DFT results

Calculations on InGa$_3$Sb$_4$ (space group Amm2) with PET-OMat-S (machine-learned potential) yield an atomic volume of 31.7 Å3/atom.
Calculations on Sb2Sn2O7 (space group Fd-3m) with PBE yield an atomic volume of 13.7 Å3/atom.
With MACE-MPA-0 (machine-learned potential), we obtain for LaNiSi2 (space group Cmcm) an atomic volume of 18.1 Å3/atom.
With vdW-DF2, we obtain for Mg2CdZn3O6 (space group R3) an atomic volume of 13.7 Å3/atom.
With PET-MAD-S 1.6+D3(BJ) (machine-learned potential), we obtain for Zn3SSe2 (space group P3m1) an atomic volume of 21.3 Å3/atom.
Calculations on MnNiZn2 (space group P4/mmm) with PET-OMat-S (machine-learned potential) yield an atomic volume of 12.8 Å3/atom.
With PET-OMat-S (machine-learned potential), we obtain for Sn6SiGe3 (space group Pm) an atomic volume of 30.9 Å3/atom.
Calculations on BaCuSbF (space group P4/nmm) with PBE yield an atomic volume of 23.3 Å3/atom.
With LDA, we obtain for Ga$_3$BAs$_4$ (space group P$\bar{4}$3m) an atomic volume of 19.8 Å3/atom.
With PBE, we obtain for HfZrO$_4$ (space group Cmmm) an atomic volume of 12.7 Å3/atom.
Calculations on In$_2$AlGaP$_2$As$_2$ (space group Fmm2) with optB88-vdW yield an atomic volume of 24.8 Å3/atom.
With MACE-MPA-0 (machine-learned potential), we obtain for Pt$_3$NiSi$_4$ (space group P2$_1$/m) an atomic volume of 14.5 Å3/atom.
Calculations on B1 TaC with r2SCAN yield an atomic volume of 11.1 Å3/atom. As measured, it has a volume of 11.04 Å³/atom (diffraction).
Calculations on Y6TaNbO14 (space group C2/m) with MACE-MPA-0 (machine-learned potential) yield an atomic volume of 13.6 Å3/atom.
With SevenNet-l3i5 (machine-learned potential), we obtain for V$_2$CrFe (space group P4/mmm) an atomic volume of 12.4 Å3/atom.
Calculations on AlSc2N3 (space group I4/mmm) with PBE yield an atomic volume of 10.6 Å3/atom.
Calculations on In$_4$BrCl$_3$ (space group Cm) with PBE yield an atomic volume of 32.1 Å3/atom.
Calculations on SiGe (space group Iba2) with SevenNet-l3i5 (machine-learned potential) yield an atomic volume of 20.0 Å3/atom.
With MACE-MPA-0+D3(BJ) (machine-learned potential), we obtain for Ti$_2$Co$_2$SbAs (space group P$\bar{4}$m2) an atomic volume of 15.5 Å3/atom.
Calculations on CdCl$_2$ (space group R$\bar{3}$m) with MACE-MPA-0+D3(BJ) (machine-learned potential) yield an atomic volume of 24.7 Å3/atom. As measured, it has a volume of 24.94 Å³/atom (diffraction).
With MACE-MPA-0 (machine-learned potential), we obtain for BaTiSO$_2$ (space group P4/mmm) an atomic volume of 16.4 Å3/atom.
Calculations on Cd$_3$HgSeS$_3$ (space group Pm) with PBE yield an atomic volume of 27.1 Å3/atom.
With PET-OMAD-S+D3(BJ) (machine-learned potential), we obtain for Ga2AlN3 (space group I-4m2) an atomic volume of 10.9 Å3/atom.
With PET-OMAD-S (machine-learned potential), we obtain for Al$_3$InAsSb$_3$ (space group Pm) an atomic volume of 28.7 Å3/atom.